A nanosheet of Cr3Se4 was studied in DFT-HSE06 (remark: doubtful: this k-mesh is coarse for a metal), where its E_vac − E_F equals 5.5 eV.

Within DFT-HSE06, rhombohedral YKSTe in R3m, No. 160 is found to have a calculated direct gap E_g,dir of 2.997 eV.

Within MACE-MPA-0 (machine-learned potential), tetragonal AlSc3YN5 in I4mm, No. 107 is found to have a formation energy from the elements of -1.6 eV atom⁻¹.

Measurements on unstrained Li2CO3 (C2/c) find a highest zone-centre phonon of 1468 cm⁻¹ (powder, ATR infrared spectroscopy). Within DFT-PBE, zabuyelite (lithium carbonate) ((100) biaxial strain, ε = -1.5%) (remark: without LO-TO splitting) is found to have a highest-frequency Γ mode without LO–TO splitting of 1457 1/cm.

Within DFT-PBEsol, rhombohedral ordered Sn0.5Ge0.5Hf0.5Zr0.5O3 in R3m, No. 160 (remark: doubtful: it includes the strain energy of another functional's geometry) is found to have a formation energy from the elements of -2.5 eV atom⁻¹.

LiZn2InSe4 in I-42m (at 0.5 GPa) was studied in DFT-r2SCAN, where its V/N equals 24 Å³/atom.

Within DFT-HSE06, trigonal GaScYN3 in P3m1, No. 156 (uniaxially strained by +2% along [11-20], zero transverse strain) is found to have a calculated direct gap E_g,dir of 2.940 eV.

Within PET-OMat-S (machine-learned potential), orthorhombic ordered WGe0.5Si1.5 in Amm2, No. 38 is found to have a V/N of 14 Å³/atom.